DFT results

* tetragonal Co1 Ga1 Ge1 (P4/nmm): PBEsol magnetization M 0.16 μ_B/atom
* orthorhombic Fe2 Pd1 (Cmmm): WC magnetization M 1.95 μ_B/atom
* tetragonal Ge2 La1 Mn1 Pd1 (I-4m2): PBEsol+SOC magnetization M 0.73 μ_B/atom
* tetragonal Al6 Fe4 Ir1 Ru1 (I4/mmm): PBEsol magnetization M 0.25 μ_B/atom
* triclinic Cu1 O3 Se1 (P-1): rVV10+SOC (remark: not the ground state) magnetization M 0.20 μ_B/atom [lab value: Cu1 O3 Se1 (Pnma): saturation moment per atom = 0.14 μB (powder, magnetometry)]
* EuMoCoP2 (I-4m2), on the lattice of EuFeCoP2: LDA+U magnetization M 1.42 μ_B/atom
* orthorhombic Li5 Mn1 (Cmmm), lattice fixed to that of MnPt5: MS-B86bl magnetization M 0.67 μ_B/atom
* MoAu5 (Cmmm): SCAN+rVV10 (remark: not the ground state) magnetization M 0.47 μ_B/atom